Calculated properties

BaMgAgGe2 (I-4m2, tetragonal) / BEEF-vdW / density of states within about 0.2 eV of the Fermi level: 0.280 states/eV per atom
Ti2WIn (P4/mmm) / HSE06 / energy of formation: -0.21 eV/atom
Y3SeP2 (Immm, orthorhombic) / PBEsol / energy of formation: -1.83 eV/atom
SiSe2 (silicon(IV) selenide) (I-42d, tetragonal) / DD-RSH-CAM / calculated smallest direct gap: 3.823 eV
CaAg3Ga2 (Cmmm, orthorhombic), biaxial ε∥ = +1%, (001) plane / HISS / volume: 20.2 Å³/atom
ordered Au2AgZn0.5Cd0.5 (I4/mmm, tetragonal), under uniaxial strain of +3% in the [110] direction, other dimensions fixed / HSE03 / density of states within about 0.2 eV of the Fermi level: 0.237 states/eV per atom / energy relative to the unstrained cell: 6.663 meV/atom / uniaxial stress, positive in tension: 3.811 GPa
Ag2ZnF4 (I-4, tetragonal) / HISS+SOC (remark: without LO-TO splitting) / top optical phonon: 492 cm-1
HfVNi2Ge4 (P4mm, tetragonal) / r2SCAN+rVV10 (remark: doubtful: the cells may be in different spin or electronic states, so their differences needn't come from the stated change) / density of states within about 0.2 eV of the Fermi level: 0.441 states/eV per atom
Hg2MnZnS2Se2 (Cm, monoclinic) / PBEsol+DMFT (remark: not the ground state) / largest lasting moment of a d shell in the paramagnet: 4.811 μB / largest instantaneous moment of a d shell: 4.831 μB
In4SbBi3 (P-43m) / optB88-vdW / volume: 39.9 Å³/atom
KMgAsCl6 (P312, trigonal), in the KMgSbCl6 lattice / r2SCAN / static permittivity: 16.7
Hf2TaN (Cmmm, orthorhombic) / LDA (VWN) / density of states within about 0.2 eV of the Fermi level: 0.460 states/eV per atom
NbMoSi4C6 (P3m1, trigonal) / r2SCAN / energy of formation: -0.01 eV/atom
MgB2SeS3 (Cm, monoclinic), +2.25% (100) biaxial strain, out-of-plane dimension fixed / PET-OMat-S+D3(BJ) (machine-learned potential) / lowest optical phonon at the zone centre (negative if imaginary): 96.36 cm⁻¹
Mo5Nb3 (P4/mmm), on the lattice of Ta5Nb3 / r2SCAN / density of states within about 0.2 eV of the Fermi level: 0.533 states/eV per atom
Ca3Pb6BiSb2 (C2/m, monoclinic) / TM / density of states within about 0.4 eV of the Fermi level: 0.517 states/eV per atom
Hf2Si3C5 (I-4m2, tetragonal) / LDA / volume: 12.1 Å³/atom
La2Ag6AlGa3 (P-6m2) / r2SCAN+SOC / density of states within about 0.4 eV of the Fermi level: 0.525 states/eV per atom
YNi3Si2 (Cmmm) / HISS / calculated band gap: 0.00 eV
In2Al2PAs3 (P-4m2) / PBEsol0 / calculated smallest direct gap: 2.294 eV
Ag4OSe (P4mm, tetragonal) / LDA (remark: doubtful: it relaxed to a cell whose proportions differ from the given one's by over 8%) / energy of formation: 0.03 eV/atom
ordered LaZn1.5Cd0.5 (P-6m2, hexagonal) / HSE06 / volume: 24.2 Å³/atom
HfZrPd3Ag (Imm2) / SevenNet-0 (machine-learned potential) / shear modulus (Hill average): 24.95 GPa / Young's modulus (Hill average): 70.81 GPa / highest zone-centre vibration of the computed cell: 175.5 cm⁻¹ / energy of mixing from Hf2Pd3Ag and Zr2Pd3Ag in the P4mm structure: -0.919 meV/atom / Poisson's ratio (Hill average): 0.419 / longitudinal speed of sound in a polycrystal: 4.066 km/s
BaSiP2O8 (C2/m, monoclinic), pressurized to 6 GPa / GW (G0W0@HSE06) / calculated smallest direct gap: 8.998 eV
YAlWO6 (P312, trigonal) / HISS+SOC / calculated band gap: 5.27 eV
Bi4S3OCl4 (P3m1) / LDA (remark: doubtful) / mean electron mass: 0.73 m_e
W2ZnO4 (Fd-3m) / MS-B86bl / density of states within about 0.4 eV of the Fermi level: 0.393 states/eV per atom
ordered Ba0.5Sr0.5CaOTe (P3m1, trigonal) / r2SCAN+D3(BJ) / hole mass (harmonic mean over directions): 0.845 m_e
Mn4HgSTe4 (R3m, rhombohedral) / HSE12 (remark: not the ground state) / net moment: 2.00 μB/atom
HgNi (Pm-3m), -2.25% biaxial strain in the (001) plane / PET-MAD-S 1.6 (machine-learned potential) / volume: 15.1 Å³/atom; vs experiment: unstrained HgNi (P4/mmm): volume 13.98 Å³/atom (diffraction)
CrFe2Pd2 (I4/mmm, tetragonal), pressurized to 4.5 GPa / PBEsol+SOC (remark: doubtful: the result may owe much to the strain of another method's geometry) / net moment: 0.67 μB/atom
LaHgHfAs3 (P2_1/m, monoclinic) / r2SCAN+D3(BJ) / density of states within about 0.4 eV of the Fermi level: 0.234 states/eV per atom